Calculations on TaCl2Br2 (space group #8) (3 GPa) with PBE+D3(BJ) yield a lattice constant a of 11.52 Å, a lattice constant b of 6.828 Å, a lattice constant c of 8.153 Å, a density of 5.754 g/cm³, a mean distance to the nearest neighbour of 2.426 Å and a mean distance from the Ta site to its 6 nearest neighbours of 2.480 Å.
Calculations on Pt3SSe5 (space group #156) (ε_biax = +2% in the (0001) plane) with PBE+D3(BJ) yield a lattice constant a of 3.816 Å, a lattice constant c of 13.93 Å, a density of 9.571 g/cm³, a mean distance to the nearest neighbour of 2.519 Å, a shortest distance from Se to its first shell of neighbours of 2.525 Å and a longest distance from Se to its first shell of neighbours of 2.536 Å.
With MACE-MPA-0+D3(BJ) (machine-learned potential), we obtain for cubic SrTiO3 (space group #221) (ε_biax = -2.4% in the (110) plane) an energy relative to the unstrained cell of 16.76 meV/atom and a mean in-plane stress, positive in tension of -9.654 GPa.
With EAM (force field), we obtain for CoCu (space group #187) a bulk modulus of 141 GPa.
Calculations on HfZr2SiS8 (space group #25) with PBEsol yield a volume of 18.8 Å³ per atom.
With rev-vdW-DF2, we obtain for YbGePBr (space group #160) (lattice parameters set to YbGePCl values) (remark: 4f levels left out) a theoretical smallest direct gap of 1.187 eV.
Calculations on a 2D form of BiSbTe3 (biaxial strain ε_∥ = +3%) with LDA yield a theoretical band gap of 0.47 eV.
With PBE+U, we obtain for BiCo3F12 (space group #229) a lattice constant a of 8.074 Å.
Calculations on Rb2S3 (space group Cmc21) (+1% biaxial strain in the (100) plane, other dimensions held) with PBE yield a mean distance to the nearest neighbour of 2.596 Å, a shortest distance from Rb to its first shell of neighbours of 3.289 Å and a longest distance from Rb to its first shell of neighbours of 3.878 Å.
Calculations on SrYPd4C4 (space group #22) with PBEsol yield a volume of 14.3 Å³ per atom.
With HSE06+D3(BJ), we obtain for Al4TeSeS2 (space group #156) (+1.5% uniaxial strain parallel to [1-100]) a theoretical band gap of 0.95 eV.
With LDA, we obtain for TaWCo6 (space group #187) (+2.4% uniaxial strain parallel to [11-20]) a density of states within about 0.2 eV of the Fermi level of 0.985 states/eV per atom.
With HSE06, we obtain for TiYAl2O6 (space group #44) a largest spin moment on one atom of 0.718 μB.
With LDA, we obtain for ScAl3O6 (space group #164) (8 GPa) a mean electron mass of 1.83 electron masses.
With PBE, we obtain for Gd3InN (space group #221) a lattice constant a of 4.886 Å, a density of 8.551 g/cm³ and a mean distance to the nearest neighbour of 2.645 Å. In the lab, Gd3InN (Pm-3m) shows a = 4.863 Å (diffraction).
Calculations on NiPd (space group #166) (3 GPa) with MACE-MPA-0 (machine-learned potential) yield a volume of 13.2 Å³ per atom.
Calculations on rock salt BaTe (uniaxial [001] strain of +2.4%, laterally clamped) with PBE yield a mean distance to the nearest neighbour of 3.544 Å, a shortest distance from Ba to its first shell of neighbours of 3.544 Å and a longest distance from Ba to its first shell of neighbours of 3.630 Å.
With revPBE, we obtain for InCu2Sb (space group #187) (remark: doubtful: it includes the strain energy of another functional's geometry) an energy of formation of -0.02 eV per atom.
Calculations on ZrMoC2 (space group #123) with WC yield an energy of formation of -0.41 eV per atom.
With LDA, we obtain for SMoO6 (space group #90) (remark: without LO-TO splitting) a top optical phonon of 1287 cm⁻¹.
With LDA, we obtain for Pd6GeSi2 (space group #189) (+0.5% uniaxial strain parallel to [11-20]) a theoretical band gap of 0.00 eV.
Calculations on ZrTa3Si4 (space group #25) with RPBE yield a density of states within about 0.2 eV of the Fermi level of 0.437 states/eV per atom.
With PBE+D3(BJ), we obtain for Nb2SSe2Te (space group #156) (ε_biax = -0.5% in the (0001) plane) a strain normal to the (0001) plane of 0.256 %.
Calculations on MnSb (space group P63/mmc) (at 7.5 GPa) with PW91 yield a density of states within about 0.2 eV of the Fermi level of 1.279 states/eV per atom, a mean Fermi velocity of 2.296 10⁵ m/s, a spin polarisation near the Fermi level of -59.24 % and a largest spin moment on one atom of 2.044 μB. Experimentally, MnSb (NiAs type, P63/mmc) at ambient pressure has an ordered moment of 3.3 μB (powder, for Mn, 293 K, magnetic form factor extrapolated to zero scattering vector, neutron diffraction).
With HSE06@PBE, we obtain for CaGaGeH (space group #156) (ε_biax = +2% in the (0001) plane) a theoretical smallest direct gap of 0.890 eV.
With r²SCAN+rVV10, we obtain for ordered W0.5Mo0.5Te2 (space group #187) a mean electron mass of 0.48 electron masses.
Calculations on BiSbSeTe2 (space group #11) (ε_biax = +0.8% in the (010) plane) with HSE06+D3(BJ) yield a theoretical smallest direct gap of 0.620 eV.
Calculations on Li4WO4 (space group #87) with CHGNet 0.3.0 (machine-learned potential) yield a lowest optical phonon at the zone centre (negative if imaginary) of 111.3 cm⁻¹.
Calculations on Pb2HfTiO6 (space group #25) (ε_biax = -0.8% in the (001) plane) with MACE-MPA-0 (machine-learned potential) yield a volume of 14.0 Å³ per atom.
Calculations on rutile MgF2 (-3.6% (001) biaxial strain, out-of-plane dimension fixed) with PBEsol yield a static permittivity of 5.1. When unstrained MgF2 (P42/mnm) is measured, the static permittivity is 5.1 (ceramic, hot-pressed).
With PBEsol, we obtain for Cu4ICl3 (space group P-43m) (-3% biaxial strain in the (111) plane) a hole mass (harmonic mean over directions) of 0.834 m_e, an energy relative to the unstrained cell of 8.156 meV/atom and a mean in-plane stress, positive in tension of -1.354 GPa.
Calculations on HfPtSi2 (space group #26) (ε_biax = -3.6% in the (010) plane) with PBE+SOC yield a density of states within about 0.2 eV of the Fermi level of 0.470 states/eV per atom.